Computed values

HSE06+D3 run on triclinic C3NH5Br in No. 2, freestanding sheet, 2-layer-thick film finished: calculated bandgap energy = 5.0 eV
HSE06+D3 run on Al3InSe10 in P1 finished: calculated bandgap energy = 2.4 eV
HSE06 run on hexagonal Sn2RuLa6 in No. 189, (10-10) slab, film 7.3 angstroms in thickness finished: calculated bandgap energy = 0.0 eV
HSE06 run on PbBiO2Cl in Cmcm, (110) surface, 15.3 Å film finished: calculated bandgap energy = 3.3 eV [experiment: PbBiO2Cl (Cmcm): optical gap 2.45 eV (at an unstated temperature, by diffuse reflectance, on a powder)]
HISS run on monoclinic ordered WS1.5Te0.5 in No. 10 finished: calculated bandgap energy = 1.3 eV
HSE06 run on monoclinic BeCdMg4S3Te3 in No. 8 finished: calculated bandgap energy = 2.7 eV
r2SCAN run on Cs2RbAsF6 in Fm-3m, (110) surface, 6.6 Å film finished: calculated bandgap energy = 4.7 eV
vdW-DF run on BaCaCdPAs in Cmc21, (100) surface, 8.7 Å film finished: calculated bandgap energy = 0.9 eV
r2SCAN run on Ba2ZnNAs in P21/m finished: calculated bandgap energy = 0.9 eV
PBEsol run on monoclinic IrTi4Zr in No. 12, (100) slab, film 4.0 angstroms in thickness finished: calculated bandgap energy = 0.0 eV
r2SCAN+D3(BJ)-ATM+SOC run on orthorhombic Al5CuPtSr in No. 44, (010) slab, film 10.9 angstroms in thickness finished: calculated bandgap energy = 0.0 eV
rMS-RPBEl run on orthorhombic Sc5Sb4S in No. 71 finished: calculated bandgap energy = 0.0 eV
r2SCAN run on Y2PdSe in R-3m, (11-20) surface, 3.9 Å film finished: calculated bandgap energy = 0.0 eV
HSE12s run on VCa2O4, slab model of the (010) surface, approximately 14 Å thick, indexed in the ordered unit cell, with Sr on the outermost Ca sites finished: calculated bandgap energy = 3.3 eV
HSE06 run on tetragonal Al5Pd4Mn in No. 123, (110) slab, film 6.4 angstroms in thickness finished: calculated bandgap energy = 0.0 eV
HSE12s run on Cu3Au-type Pt3Cr finished: calculated bandgap energy = 0.0 eV